We ran MACE-MPA-0 (machine-learned potential) on VNbMn$_2$O$_7$ [Cm] and found that its bulk modulus is 97 GPa.
We ran PBE+D3(BJ) on SbNbS4 [P-6m2] and found that its bulk modulus is 46 GPa.
We ran SevenNet-0 (machine-learned potential) on MgCdZn2O4 [I-42m] and found that its bulk modulus is 117 GPa.
When NiPdCoFe$_3$ [Cm] is calculated with EAM (force field), the bulk modulus is 146 GPa.
When In2Ga3As3Sb2 [R3m] is calculated with SevenNet-l3i5 (machine-learned potential), the bulk modulus is 44 GPa.
We ran MACE-MPA-0 (machine-learned potential) on PtCuAl2 [P21] and found that its bulk modulus is 155 GPa.
We ran SevenNet-l3i5 (machine-learned potential) on NaLi3Nb4O12 [R3] and found that its bulk modulus is 77 GPa.
We ran DFT-PBE on ZrSiO$_4$ [Cmmm] and found that its bulk modulus is 231 GPa. When ZrSiO4 (zircon, I41/amd) is measured, the bulk modulus is 227 GPa (single crystal, 298 K, assumed K' of 6.5; data considered anomalous, high-pressure X-ray diffraction).
When SnZn$_2$GeO$_6$ [R3] is calculated with SevenNet-0 (machine-learned potential), the bulk modulus is 146 GPa.
When TiY$_3$O$_6$ [R3] is calculated with SevenNet-l3i5 (machine-learned potential), the bulk modulus is 138 GPa.
We ran PET-OMAD-S (machine-learned potential) on InGaN2 [Cm] and found that its bulk modulus is 151 GPa.
When Y$_3$La$_5$O$_8$H$_8$ [P$\bar{4}$m2] is calculated with MACE-MPA-0 (machine-learned potential), the bulk modulus is 105 GPa.
We ran DFT-PBE on W3Ge2Si4 [C2/m] and found that its bulk modulus is 201 GPa.
We ran DFT-PBEsol on Mg2Zn4S3Te3 [Cm] and found that its bulk modulus is 53 GPa.
We ran PET-OMat-S (machine-learned potential) on CoNi5Cu2 [Pm] and found that its bulk modulus is 187 GPa.
We ran DFT-PBE on ZrO2 [P42/nmc] and found that its bulk modulus is 164 GPa. In experiments on ZrO2 (P21/c), the bulk modulus is 159 GPa (powder, 298 K, synchrotron X-ray diffraction under hydrostatic pressure).
When Ga$_5$P$_2$As$_2$Sb [R3m] is calculated with DFT-PBE, the bulk modulus is 61 GPa.
We ran PBE+D3(BJ) on Sb$_6$SeTe$_8$ [Cm] and found that its bulk modulus is 39 GPa.
We ran DFT-PBE on ZnCdGeO$_4$ [Pmma] and found that its bulk modulus is 141 GPa.
We ran PET-OMat-S (machine-learned potential) on HfSn$_4$Ge$_3$N$_8$ [Pm] and found that its bulk modulus is 89 GPa.
When Zn$_4$Se$_3$Te [P3m1] is calculated with DFT-PBEsol, the bulk modulus is 60 GPa.
We ran MACE-MPA-0 (machine-learned potential) on Ga$_3$Al$_5$PAs$_7$ [Cm] and found that its bulk modulus is 78 GPa.
When GaAlTi$_2$O$_6$ [R3] is calculated with SevenNet-0 (machine-learned potential), the bulk modulus is 177 GPa.
When VTaN$_2$ [P$\bar{6}$m2] is calculated with DFT-PBEsol, the bulk modulus is 356 GPa.